Mg4In3 (I4/mmm)
functional: r2SCAN
electron count per formula unit in the interstitial region: 0.10

Fe2NiSi (F-43m)
functional: r2SCAN
CIELAB a* (+ red, − green): 2
b*: 4

BaSrAs (F4̄3m)
functional: r2SCAN+rVV10
net magnetic moment μ: 0.00 Bohr magnetons per atom

ThCo₉Si₂ (I4₁/amd)
functional: r2SCAN with spin–orbit coupling
magnetocrystalline anisotropy field μ₀H_A: 1.7 T

HfAuGa₂ (P4/mmm), 197Au Mössbauer spectroscopy
functional: r2SCAN
quadrupolar splitting for Au: 1.95 mm/s
Au-site Vzz: 18.4 ×10²¹ V/m²
quadrupole asymmetry parameter for gold: 0.00

Cu2Nb8O21 (C2/m)
functional: GW (G0W0@r2SCAN)
computed lowest direct bandgap: 1.63 eV
computed Eg (with SOC): 1.59 eV
computed minimum direct band gap with spin-orbit coupling: 1.62 eV
lab value: band gap 1.65 eV (powder, UV-vis diffuse reflectance)

Lu6WO12 (R-3), W on Lu's site
functional: r2SCAN with HSE06 band edges
remark: further charges may be stable
zero-phonon energy for hole capture at a centre of charge +2: 3.07 eV
lattice relaxation energy for hole capture by the +2 charge state: 0.93 eV
average phonon energy ⟨ħω⟩ for hole trapping at a defect of charge +2: 69 meV
lower-bound estimate of the Huang–Rhys parameter S for hole trapping in charge state +2: 13.6
classical hole capture barrier (q = +2): 1.24 eV
emission peak energy for radiative hole capture in charge state +2: 2.14 eV

Ru₀.₀₆₇Zn₀.₉₃₃Se (F4̄3m), random solid solution
functional: r2SCAN
E_mix: 43.0 meV per atom
enthalpic interaction parameter: 1.382 eV per shared site
net spin moment ms: 0.07 Bohr magnetons per atom
departure of the cell volume from Vegard's law (positive if larger): 0.7 %

sulvanite-type Cu₃TaTe₄(100) deposited on cubic BaSnO₃(100)
functional: r2SCAN+rVV10
interfacial work of separation: 0.72 J m-2
interfacial dipole: -0.27 eV

Ni2IrSb6 (P-31m), 193Ir Mössbauer spectrum
functional: r2SCAN
quadrupolar splitting for Ir: -0.62 mm/s
Ir-site Vzz: -4.00 ×10²¹ V/m²
quadrupole asymmetry parameter for iridium: 0.00

GaAs, Sb at the Ga position
functional: HSE06
photoluminescence linewidth at 300 K for recombination of a valence-band hole with the defect in charge state +1: 0.29 eV

TiMnRh₂ (P4/mmm)
functional: r2SCAN with spin–orbit coupling
orbital moment of Mn for c-axis magnetisation: 0.016 Bohr magnetons
orbital moment of Rh for c-axis magnetisation: 0.024 Bohr magnetons
Ti orbital magnetic moment (spin quantization axis along a): -0.011 Bohr magnetons
Mn orbital magnetic moment (spin quantization axis along a): 0.015 Bohr magnetons
Rh orbital magnetic moment (spin quantization axis along a): 0.028 Bohr magnetons